We ran DD-r2SCANH with spin-orbit coupling on Ba₂As₇Br in P2₁/m and found that its excess of the least direct gap over the band gap by DD-r2SCANH is 0.48 eV.

When Co₂FeSi₃ (010) in Pnma is calculated with DFT-r2SCAN, the surface energy is 2.2 J/m2.

We ran PBEsol, at the ground state's structure on Gd₃KO₂NI₃ in C2/m (site: Gd3) and found that its estimated depth of Ce³⁺'s 5d level below the conduction band is 0.15 eV.

When TaLiO₃ (011) in Pnma is calculated with the study of adsorption in HSE06+D4 (starting from r2SCAN's structures), the adsorption energy of CO by HSE06+D4 is -0.41 eV.

We ran DFT-r2SCAN on Zn₂(CO₃)(OH)₂ in P2₁/c and found that its bulk modulus is 87 GPa.

We ran DFT-r2SCAN on AgCuPd₄ (0001) in P3̄m1 and found that its surface energy is 1.3 J/m2.

We ran DFT-r2SCAN on HfSc₃B₆ (001) in Amm2 and found that its surface energy is 1.4 J/m2.

We ran DFT-HSE06 on Hf₄Y₂BaSe₁₂ in P3̄1m and found that its calculated band gap is 1.9 eV.

We ran r2SCAN+rVV10 on Sn₇CsSe₁₄ in P3̄ and found that its density is 4.34 g/cm³, its cohesive energy is 3.36 eV/atom and its states at Fermi level is 0.225 per eV per atom.

When Co₄SiSb₂ (101̄0) in P6₃/mmc is calculated with DFT-r2SCAN, the surface energy is 1.4 J/m2.

When HgCd2SiO5 in P4/nmm is calculated with DFT-HSE06, the calculated least direct gap is 2.21 eV and the calculated band gap with spin-orbit coupling is 1.96 eV.

When RhBiO in P4/nmm is calculated with r2SCAN+rVV10, the density is 11.05 g/cm³, the cohesive energy is 4.02 eV/atom and the states at Fermi level is 0.453 per eV per atom.

When ZrGeSi in Fdd2 is calculated with DFT-r2SCAN, the calculated band gap is 0.0 eV.

When Zn₂NiB₂F₁₄ in R3̄ is calculated with r2SCAN+rVV10, the bulk modulus is 39 GPa.

When Pd₂LaSr in Pmmn is calculated with DFT-r2SCAN, the formation energy is -0.7 eV/atom.

We ran DFT-HSE06 on Ga15Si2N15 in R3m and found that its calculated band gap is 1.6 eV.

When PdSr₂ in R3̄m is calculated with r2SCAN+rVV10, the volume is 38 Å³/atom.

We ran BEEF-vdW, on RPBE's structures on the (0001) surface of Dy3Co11B4 in P6/mmm and found that its adsorption energy of N by BEEF-vdW is -1.11 eV.

In experiments on BaO (Fm-3m), the band gap is 3.95 eV. We ran PBE0 on rock-salt BaO in Fm-3m and found that its calculated band gap is 4.0 eV.

When OsNi₂Ta in Cmcm is calculated with DFT-r2SCAN, the formation energy is -0.3 eV/atom.

When Hf₈NiBa₁₈O₃₆ in I4/mmm is calculated with r2SCAN+U, the bulk modulus is 117 GPa.

When inverse trirutile MoCr₂O₆ is calculated with r2SCAN+U, the overpotential of oxygen evolution is 0.64 V, the free energy of the step from OH to O is 1.07 eV, the free energy of adsorbed OH is 1.04 eV and the distance from 1.6 eV of the free energy of the step from OH to O is 0.53 eV.

We ran DFT-PBEsol on Hf₃UC₄ in Pm3̄m and found that its formation energy is -0.7 eV/atom.

When Al₇Zn₁₆Ag₇Tl₂Te₃₂ in Cmm2 (spin-unpolarized) is calculated with HSEsol, the formation energy is -0.5 eV/atom.

When Co₃Mn₂TaSb₃ in Imm2 is calculated with DFT-r2SCAN, the magnetic moment is 0.8 μB/atom.

Measurements on ThS (Fm-3m) find a formation enthalpy of -418.7 kJ/mol (face-centred cubic). When NaCl-type ThS is calculated with r2SCAN+rVV10, the formation energy is -2.1 eV/atom.

We ran r2SCAN-L on AlGaRu₂Ge in I4mm and found that its volume is 14 Å³/atom.

We ran DFT-r2SCAN on Na2La2AlV2O10 in I4/mmm and found that its magnetic moment is 0.0 μB/atom.

When Ga₂Ag₂SeS₃ in C2 is calculated with DFT-r2SCAN, the calculated band gap is 1.4 eV.

When Zr₂O₃ (101) in P4̄m2 is calculated with DFT-r2SCAN, the surface energy is 1.7 J/m2.

We ran DFT-r2SCAN on a neutral nitrogen vacancy (V_{N}) in Al₁₂C₃N₈ in R3m and found that its change of the net moment by a vacancy is 0.00 μB.

Experiment gives CaMgC2O6 (dolomite, R-3) a density of 2.8 g/cm³. We ran DFT-r2SCAN on CaMgC₂O₆ in P4̄n2 and found that its density is 2.53 g/cm³, its energy above competing phases is 66 meV/atom and its cohesive energy is 5.87 eV/atom.